First-principles data

In experiments on Na2PdC2 (P-3m1), the smallest direct gap is 2.09 eV (powder, diffuse reflectance). We ran HSE06 on Na2PdC2 in P-3m1 and found that its calculated VBM–CBM gap is 1.5 eV.
We ran LDA on ordered Li₃Cd₀.₅Zn₀.₅ in R3̄m and found that its calculated VBM–CBM gap is 0.0 eV.
We ran r2SCAN on NbSiC2 in P3m1 (+2% biaxial strain in the (0001) plane, other dimensions held) and found that its calculated VBM–CBM gap is 0.0 eV.
We ran BLYP on PdMn in P4/mmm and found that its calculated VBM–CBM gap is 0.0 eV.
In experiments on Al2Cu (Al2Cu type, I4/mcm) at ambient pressure, the band gap is 0 eV (a metal, no gap). We ran PBEsol on Al₂Cu in P4/mmm (at a pressure of 9 GPa) and found that its calculated VBM–CBM gap is 0.0 eV.
We ran PBEsol on NbMnC in Pnc2 and found that its calculated VBM–CBM gap is 0.0 eV.
We ran PW91 on Tl₃NbSe₄ in I4̄3m (ε_biax = +2% in the (110) plane) and found that its calculated VBM–CBM gap is 1.9 eV.
In experiments on unstrained SiO2 (phase not stated), the band gap is 8.8 eV. When β-tridymite SiO2 in P63/mmc (-2.4% biaxial strain in the (0001) plane) is calculated with GLLB-SC, the calculated VBM–CBM gap is 10.0 eV.
When Ag2S (P21/c) is measured, the band gap is 1.0 eV (300 K). When Ag₂S (silver sulphide) in Cmcm is calculated with LDA, the calculated VBM–CBM gap is 0.6 eV.
Measurements on C (Fd-3m) find a band gap of 5.3 eV (diamond, 298 K). When C in Fd-3m is calculated with HSE06, the calculated VBM–CBM gap is 5.4 eV.
We ran PBE on CuPt in P4/mmm (at 4.5 GPa) and found that its calculated VBM–CBM gap is 0.0 eV.
When ordered Mg₀.₅Zn₀.₅Te in R3m is calculated with PBE0@PBE, the calculated VBM–CBM gap is 2.9 eV.
In experiments on unstrained Mo3P (I-42m), the band gap is 0 eV (a metal, no gap). We ran PBE on Mo3P in I-42m (+1% biaxial strain in the (001) plane) and found that its calculated VBM–CBM gap is 0.0 eV.
When TiGeO₄ in P4̄m2 is calculated with LDA, the calculated VBM–CBM gap is 1.8 eV.
When BaB₂ZrO₆ in R3̄ is calculated with r2SCAN, the calculated VBM–CBM gap is 5.0 eV.
When ZrNb3N4 in R-3m (at 2 GPa) is calculated with PBE, the calculated VBM–CBM gap is 0.0 eV.